Calculations on cubic SnAu4Ba [F-43m] with r²SCAN yield a volume of 22.6 Å³/atom.

Calculations on hexagonal ordered Cs2RbSb0.5P0.5 [P-6m2] with N12 yield a volume of 48.9 Å³/atom.

Calculations on Ta2MnPd9 [I4/mmm] with r²SCAN (remark: not the ground state) yield a volume of 15.1 Å³/atom.

Calculations on Co4Ni [Immm] with EAM (force field) yield a volume of 11.6 Å³/atom.

With PBEsol, we obtain for PuSb [Fm-3m] (+0.75% biaxial strain in the (001) plane) a volume of 29.3 Å³/atom. Measurements on unstrained PuSb (Fm-3m) find a volume of 30.15 Å³/atom (diffraction).

Calculations on tetragonal ZnPd6Ta [P4/mmm] (at 3 GPa) with r²SCAN yield a volume of 14.7 Å³/atom.

Calculations on tetragonal Hf2Ge [I4/mcm] (biaxial ε_∥ = -0.8%, (110) plane) with r²SCAN yield a volume of 19.0 Å³/atom.

With r²SCAN, we obtain for orthorhombic ordered In0.25Al0.75P0.75Sb0.25 [Pmm2] (-1% axial strain in the [001] direction) a volume of 23.7 Å³/atom.

With PBEsol, we obtain for monoclinic HgPbTe2 [C2/m] a volume of 30.1 Å³/atom.

With r²SCAN, we obtain for Ga4AlSb5 [Cm] a volume of 29.0 Å³/atom.

Calculations on hexagonal TaP (tantalum monophosphide) [P-6m2] with mBEEF yield a volume of 15.4 Å³/atom.

With CHGNet 0.3.0 (machine-learned potential), we obtain for Fe2AlB2 [Cmmm] (+2.4% uniaxial strain along [100]) a volume of 9.2 Å³/atom. Measurements on unstrained Fe2AlB2 (Cmmm) find a volume of 9.28 Å³/atom (diffraction).